Calculated properties

When BeCl2 (Ibam) is measured, the volume is 22.58 Å³/atom (diffraction). At the r2SCAN+rVV10 level, SiS2-type BeCl2 shows a mean atomic volume of 21 Å³ per atom.
At the PBEsol level, V4SiGe3 (#146) shows a formation energy from the elements of -0.4 eV atom⁻¹.
Experimentally, unstrained Sc2O3 (cubic, Ia-3) has a band gap of 6.0 eV. At the HSE06 level, monoclinic Sc2O3 (+1.5% [001] uniaxial strain, lateral dimensions fixed) shows a calculated minimum direct band gap of 5.474 eV.
According to r2SCAN, LiTaIrAl (#216) (at 12 GPa) has a lattice constant a of 6.015 Å, a volumetric mass density of 12.42 g/cm3, a mean NN distance of 2.605 Å, a shortest Li nearest-neighbour distance of 2.605 Å, a maximum first-shell Li–neighbour separation r_max of 2.605 Å and a ΔV/V of -5.426 %.
Experiment gives TaAl (phase not stated) a band gap of 0 eV (metallic, no gap). At the HSE06 level, TaAl (#187) shows a calculated E_gap of 0.0 eV.
Experiment gives NaBeSb (P63/mmc) a volume of 23.10 Å³/atom (diffraction). According to r2SCAN+D3(BJ), NaBeSb (#194) has a mean atomic volume of 22 Å³ per atom.
According to PET-MAD-S 1.6 (machine-learned potential), HfPtSi (#216) has an arithmetic mean of the Voigt and Reuss shear moduli of 67.31 GPa, a Young's modulus (Voigt–Reuss–Hill average) of 178.9 GPa, a single-crystal elastic constant C11 of 245.4 GPa, a single-crystal elastic constant C12 of 138.2 GPa, a single-crystal elastic constant C44 of 78.38 GPa and a polycrystalline Poisson's ratio ν (Hill average) of 0.329.
At the AK13 level, Al5C3N (#186) (-1% equibiaxial strain in (0001)) shows a mean electronic dielectric constant ε∞ of 6.293 and a static refractive index n(0) averaged over directions of 2.509.
According to LDA, InGa (#227) has a formation energy from the elements of 0.1 eV atom⁻¹.
At the GW (G0W0 from HSE06) level, KSrAs (F-43m) shows a calculated E_gap of 2.2 eV.
In the lab, ZnO (P63mc) shows a volume of 11.80 Å³/atom (diffraction). According to PBEsol+D3, ZnO (#160) has a mean atomic volume of 12 Å³ per atom.
According to LDA, LiZnPtSn (F-43m) has a formation energy from the elements of -0.5 eV atom⁻¹.
According to r2SCAN+rVV10, Ba2IrNiO6 (Fm-3m) (+2% biaxial strain in the (001) plane) has a net magnetization of 0.5 μ_B/atom.
At the PBEsol+DMFT level, PdF4 (#43) (+0.8% equibiaxial strain in (001)) shows a maximum PM-phase persistent d-shell moment of 0.000 μB and a maximum instantaneous local moment of a d shell of 1.038 μB.
Experiment gives unstrained InP (zincblende, F-43m) a highest zone-centre phonon of 308.2 cm⁻¹ (4.2 K, quoted from earlier work). At the MACE-MPA-0 (machine-learned potential) level, wurtzite InP (-1.6% uniaxial deformation along [11-20]) (remark: without LO-TO splitting) shows a highest-frequency Γ mode without LO–TO splitting of 319 cm^-1.
According to PBEsol, TaMo5Pt2 (#115) has a single-crystal elastic constant C33 of 466.4 GPa, a single-crystal elastic constant C44 of 64.72 GPa, a polycrystalline Poisson's ratio ν (Hill average) of 0.340, an isotropic aggregate VP of 5.367 km/s, a transverse elastic wave velocity in the polycrystal of 2.640 km/s and a θD from the mean sound velocity of 353.8 K.
According to r2SCAN, NiAs-type AlP (#194) has a mean atomic volume of 16 Å³ per atom.
According to LDA, In2GaAsSb2 (#119) has a bulk modulus K of 53 GPa.
At the OFR2 level, CaLaNi2Si4 (#38) (at 6 GPa) shows a mean atomic volume of 16 Å³ per atom.
According to r2SCAN-L, In2Al3As4Sb (Cm) has a harmonic average of the effective mass of holes over crystal directions of 0.179 m_0.
According to r2SCAN, OsIr3 (#65) has an electron-phonon interaction constant lambda of 0.500 and an electron mean free path at 300 K of 6.795 nm.
At the EAM (force field) level, NiPtCu8 (#83) (+1.6% biaxial strain parallel to (001), zero out-of-plane strain) shows a lowest optical phonon frequency at Γ (imaginary shown as negative) of 100.8 cm^-1.
At the AM05 level, Ta4W (#166) shows a DOS near EF (about ±0.2 eV) of 1.053 states/eV per atom.
At the r2SCAN level, Ba3CaTe4 (Cmmm) shows a formation energy from the elements of -2.0 eV atom⁻¹.